Sn2P2Se6 in P2_1/c, geometry: r2SCAN-rVV10 by PBE0 -> computed least direct gap 2.52 eV [lab value: band gap 1.73 eV (single crystal)]
Cs2W3O9(TeO3) in P6_3 by LAK -> elastic constant C33 56.1 GPa, elastic constant C44 20.1 GPa, elastic constant C66 40.8 GPa
ZrSiO4 in I4_1/amd by B3LYP -> elastic constant C33 471 GPa, elastic constant C44 108 GPa, elastic constant C66 50.7 GPa [lab value: C33 500.4 GPa (zircon, 293 K, resonant ultrasound spectroscopy), C44 113.1 GPa (single crystal, 295 K, adiabatic), C66 48.3 GPa (zircon, single crystal, 298 K, nonmetamict)]
natisite-type Li2TiGeO5 by PBE0 -> volume 10.7 Å³ per atom
MnPS3 in C2/m by GGA-PBE (remark: in its own antiferromagnetic order) -> net magnetic moment 0.00 μB per atom
CsCl-type ErAu by r²SCAN+D4 -> volume 21.9 Å³ per atom [lab value: volume 21.94 Å³/atom (diffraction)]
Cu2Sb-type Mn2Sb by r²SCAN+D4 -> lattice constant a 4.113 Å, lattice constant c 6.532 Å [lab value: a = 4.088 Å (tetragonal)]
Ca2CuO3 in Immm by PBE0, Reuss's bound, as under hydrostatic pressure -> bulk modulus 118 GPa
Cu12Sb4S13 tetrahedrite by rVV10 -> lattice constant a 10.449 Å [lab value: a = 10.34 Å (tetrahedrite)]
CsLaP4O12 in P2_1 by PBE+D3 -> lattice constant a 7.268 Å, lattice constant b 9.343 Å, lattice constant c 8.876 Å, cell angle β 99.38 degrees
LaIr3 in R-3m by rVV10 -> volume 19.4 Å³ per atom
chalcopyrite ZnSnAs2 by HSE -> formation energy -0.26 eV per atom [lab value: formation enthalpy -58.6 kJ/mol]
RbCuZrS3 in Cmcm by revPBE+D3 -> lattice constant a 3.697 Å, lattice constant b 14.507 Å, lattice constant c 9.686 Å [lab value: a = 3.76 Å (single crystal, 293 K, single-crystal X-ray diffraction, on the paper's own axes)]
BaMgF4 in Cmc21 by BLYP -> volume 15.6 Å³ per atom [lab value: volume 14.47 Å³/atom (150 K, diffraction)]
B2 ScIr by vdW-DF-cx -> net magnetic moment 0.00 μB per atom
IrSn2 in Fm-3m by LAK -> volume 22.3 Å³ per atom [lab value: volume 21.22 Å³/atom (diffraction)]
NaSmP2S6 in P2_1/c by GGA-PBEsol -> formation energy -0.96 eV per atom
LiAlSi2O6 in C2/c by vdW-DF2 -> formation energy -3.00 eV per atom [lab value: formation enthalpy -3053.5 kJ/mol (spodumene, 298.15 K)]
Mo3Sb7 in Im-3m by vdW-DF3-opt2 -> net magnetic moment 0.00 μB per atom
Fe2TiO4 in Imma by optB88-vdW -> formation energy -2.08 eV per atom [lab value: Fe2TiO4 (ulvöspinel, Fd-3m): formation enthalpy -1497.5 kJ/mol (298 K)]
perovskite KZnF3 by r²SCANh -> computed least direct gap 7.79 eV
B1 RbBr by PBE+D3 -> bulk modulus 14 GPa [lab value: bulk modulus 13.8 GPa]
α-Ti3SiC2 by r²SCANh -> Debye temperature 840 K [lab value: Debye temperature 813 K (312 MAX phase, from elastic constants)]
Cu2MgSiS4 in Pmn21 by GGA-PBEsol -> formation energy -0.74 eV per atom